With r²SCAN+D3(BJ), we obtain for Mo1 N1 Ta1 (Cm, monoclinic) a volume of 13 Å³/atom. In experiments on Mo1 N1 Ta1 (P4/nmm), the volume is 12.34 Å³/atom (diffraction).